Al2PSb in R3m / PET-OMat-S (machine-learned potential) / volume: 25.3 Å³/atom
AlGaAs2 in P3m1, 3 + 3 superlattice / PW91 / volume: 23.7 Å³/atom
wurtzite CdTe / MACE-MPA-0 (machine-learned potential) / volume: 36.9 Å³/atom [experiment: CdTe (F-43m): volume = 34.01 Å³/atom (diffraction)]
cubic perovskite BaGeO3 / rigid-ion Morse (force field) / volume: 12.0 Å³/atom
MgVP2 in P6_3/mmc / PBE / volume: 16.1 Å³/atom
Mg2Cu2SnSb in Pmn2_1, 2:2 superlattice / PET-OMat-S (machine-learned potential) / volume: 20.1 Å³/atom
LaCeCu2Sn2 in P-3m1, 1 + 1 superlattice / PBEsol / volume: 23.1 Å³/atom
Au2AlPbO4 in P-6m2, 2:2 superlattice / SevenNet-0 (machine-learned potential) / volume: 14.2 Å³/atom